Simulation summary

| Formula | Space group | Case | Theory | Result | expt. |
|---|---|---|---|---|---|
| Be₂Fe₃Ge | P6/mmm, #191 | - | r²SCAN | density 5.62 g/cm³; cohesive energy 4.02 eV/atom; states at Fermi level 0.407 per eV per atom | - |
| Mg3BN3 | P63/mmc | compare: mixture | BEEF-vdW | formation energy in BEEF-vdW -0.873 eV per atom; spread of the formation energy over BEEF-vdW's ensemble 0.274 eV per atom; spread of the energy above the mixture of its competing phases 51 meV per atom; share of the ensemble in which it lies below the mixture of its competing phases 59 % | - |
| AuNiTe₄ | P2/m, #10 | - | r²SCAN | volume 26.3 Å³/atom | - |
| MnRh₂Sc | Fm3̄m, #225 | - | GGA-PBE | density 8.25 g/cm³; energy above competing phases 37 meV/atom; cohesive energy 5.46 eV/atom; states at Fermi level 0.57 per eV per atom | - |
| Ti3V2Zn4B10 | R3m | - | GGA-PBE | shear modulus 125 GPa; Young's modulus 300 GPa | - |
| Cu₂MgP₄Ti₂ | P3̄m1, #164 | - | r²SCAN | bulk modulus 118 GPa | - |
| Bi2SeS2 | P3m1 | - | HSE | calculated least direct gap 1.21 eV | - |
| AsBa₂ | P3̄m1, #164 | - | r²SCAN+rVV10 | volume 52.9 Å³/atom | AsBa2 (I4/mmm): volume 38.07 Å³/atom (diffraction) |
| LiNa₃O₁₆Re₄ | P2/m, #10 | - | HSE | volume 16.5 Å³/atom | - |
| silica | Imma, #74 | - | HSE | calculated band gap 7.17 eV | SiO2 (phase not stated): band gap 9.0 eV (300 K) |
| AuKTe₄ | P2/c, #13 | - | r²SCAN+rVV10 | net magnetic moment 0.00 μB/atom | - |
| F₆FeKNi | P312, #149 | - | r²SCAN+U | formation energy -2.65 eV/atom | - |
| lithium tetrafluoroborate | I4̄, #82 | - | TASK | calculated excess of the least direct gap over the band gap in TASK 0.00 eV | - |
| AgF₆GaTl₂ | Fm3̄m, #225 | - | HSE | calculated least direct gap 4.71 eV; density 7.01 g/cm³ | - |
| Cl₆ReV | P312, #149 | - | PBE with spin-orbit coupling in second variation | anisotropy constant K in PBE -7.31 MJ/m³; anisotropy energy per magnetic atom in PBE -4.524 meV; orbital moment of the most magnetic atom in PBE -0.075 μB | - |
| CsI₇Nb₂ | Fdd2, #43 | - | r²SCAN+rVV10 | density 5.39 g/cm³; energy above competing phases 46 meV/atom; cohesive energy 3.29 eV/atom | - |